Computed values

Crystal; Space group; lab value; Method; Remark; Volume per atom [Å³/atom]
NiRu7; P-6m2; -; r2SCAN; -; 13
double perovskite Ba2NiMoO6; -; volume = 13.03 Å³/atom (diffraction); AM05; -; 13
lanthanum disilicate; C2/m; La2Si2O7 (P-1): volume = 13.17 Å³/atom (diffraction); MACE-MPA-0 (machine-learned potential); -; 15
L12 Pd3Fe; -; -; PBEsol; -; 14
BaRhPdBi2; P21/m; -; PBEsol; -; 25
CaAg2Sn; Pmmn; -; PET-OMat-S (machine-learned potential); doubtful: it relaxed to a cell whose proportions differ from the given one's by over 8%; 23
CaAgBi; Pnma; -; PBEsol0; -; 26
ordered AlAs0.75P0.25; Pm-3m; -; LDA; -; 17
CuAg3Al4O8; R-3m; -; PBEsol; -; 11
Sr3Zn6Ga3PbGe2; Fmm2; -; PBEsol; -; 21
L12 Pt3Al; -; -; PET-OMat-S (machine-learned potential); -; 15
ZrTa2N; P4/nmm; -; PET-OMat-S (machine-learned potential); -; 16